DFT results

| formula | space group | case | theory | result | experiment |
|---|---|---|---|---|---|
| Cs2AgSbBr6 (cesium silver antimony bromide) | P4/mmm | pressure: 6 GPa | SCAN | density of states N(E) averaged over approximately E_F ± 0.2 eV 0.122 states/eV per atom | - |
| LaRh2Ge2 | I4/mmm | - | DFT-LDA | density of states N(E) averaged over approximately E_F ± 0.2 eV 0.534 states/eV per atom | - |
| Co3NiPt4 | Im-3m | in the Co3NiFe4 lattice | DFT (PBE) | density of states N(E) averaged over approximately E_F ± 0.2 eV 1.900 states/eV per atom; spin polarization near the Fermi level -46.93 %; largest atomic spin magnetic moment 1.436 μ_B | - |
| RhCu2Al3 | Fmm2 | - | r2SCAN meta-GGA | density of states N(E) averaged over approximately E_F ± 0.2 eV 0.356 states/eV per atom | - |
| VCo2Al | Fm-3m | - | WC | density of states N(E) averaged over approximately E_F ± 0.2 eV 0.520 states/eV per atom; average Fermi velocity 2.399 10⁵ m/s; spin polarization near the Fermi level 85.62 %; largest atomic spin magnetic moment 0.890 μ_B | ordered moment = 0.92 μB (for Co) |
| Mn3BN3 | P4/mmm | - | r2SCAN meta-GGA | density of states N(E) averaged over approximately E_F ± 0.2 eV 0.318 states/eV per atom; spin polarization near the Fermi level 50.41 %; largest atomic spin magnetic moment 3.749 μ_B | - |
| hcp thallium metal | - | -1% isotropic strain within the (0001) plane | PW91 | density of states N(E) averaged over approximately E_F ± 0.2 eV 0.438 states/eV per atom; average Fermi velocity 10.96 10⁵ m/s; half-trace of the in-plane stress tensor (compression negative) -0.519 GPa | - |
| Sr2RuNbO6 | P4/mmm | pressure: 1.5 GPa | revPBE | density of states N(E) averaged over approximately E_F ± 0.2 eV 0.286 states/eV per atom; largest atomic spin magnetic moment 0.000 μ_B | - |